cubic STO, (111)-plane biaxial strain: -0.75% / GGA-PBEsol / strain energy Es: 1.736 meV/atom / average in-plane stress (tensile positive): -2.876 GPa
CsCl-type thallium(I) iodide / rev-vdW-DF2 / modulus of rigidity (Hill average): 9.70 GPa / E_VRH: 25.22 GPa / E − E(Cmcm): 8.31 meV/atom / ν_VRH: 0.299 / polycrystalline P-wave velocity: 2.137 km/s
ordered ZnS0.5Te0.5 (space group P-4m2), -3% biaxial (001) strain at constant perpendicular cell length / GGA-PBE / nearest-neighbor distance averaged over all atoms: 2.420 Å / shortest Zn nearest-neighbour distance: 2.367 Å / longest Zn bond length in the first coordination shell: 2.580 Å
zirconium trisulfide (ZrS3) (space group P21/m), (001)-plane biaxial strain: -2% / rVV10 / mean atomic volume: 20.8 Å^3/atom
ScGaZnO4 (space group R3m), lattice parameters set to InGaZnO4 values / GGA-PBEsol / frequency of the lowest Γ-point optical mode (negative values denote imaginary frequencies): 102.7 cm⁻¹
HfTiNbN3 (space group P-3m1), P-3m1 order with 33% unlike pairs / PET-OMat-S (machine-learned potential) / transverse elastic wave velocity in the polycrystal: 3.772 km/s / elastic-constant Debye temperature TD: 566.8 K
ordered Ge0.2Sn0.8 (space group R-3m), uniaxial strain ε = +2.4% along [010] / SevenNet-l3i5 (machine-learned potential) / strain energy Es: 1.427 meV/atom / stress along the uniaxial loading direction (positive for tension): 0.569 GPa
rutile GeO2 (space group P42/mnm) / PET-OMat-S (machine-learned potential) / mean atomic volume: 9.8 Å^3/atom; vs expt.: volume 9.22 Å³/atom (diffraction)
ordered Ca3Sn0.5Si0.5N (space group Fm-3m) / GGA-PBEsol / compression modulus: 60 GPa
SnC2O6 (space group C2) / GGA-PBEsol / hole eff. mass (directional harmonic avg.): 2.071 m0
SnBi2Te4 (space group I-4m2), +0.5% uniaxial strain along [001] / MACE-MPA-0 (machine-learned potential) / strain energy Es: 0.196 meV/atom / stress along the uniaxial loading direction (positive for tension): 0.349 GPa
zincblende gallium nitride / GFN1-xTB (tight binding) / compression modulus: 97 GPa; vs expt.: GaN (wurtzite, P63mc): bulk modulus 195 GPa
Tl3Mn2F7 (space group I4/mmm) / PBE+U / largest single-site spin moment (m_max): 4.660 Bohr magnetons
wurtzite mercury selenide / PBE+D3(BJ) / compression modulus: 48 GPa; vs expt.: HgSe (zincblende, F-43m): bulk modulus 51.7 GPa
GaB2P3 (space group Cmc21), (100)-plane biaxial strain: +2.4% / GGA-PBEsol / calculated band gap Eg: 0.00 eV
HfTaC2 (space group Cm), lattice parameters set to HfZrC2 values / GGA-PBE / DOS within ~0.4 eV of EF: 0.281 states/eV per atom